When orthorhombic TiBaO3 ((010) biaxial strain, ε = +2%) is calculated with rigid-ion Morse (force field) (remark: doubtful), the volume is 13 Å³/atom. Measurements on unstrained TiBaO3 (Amm2) find a volume of 12.87 Å³/atom (diffraction).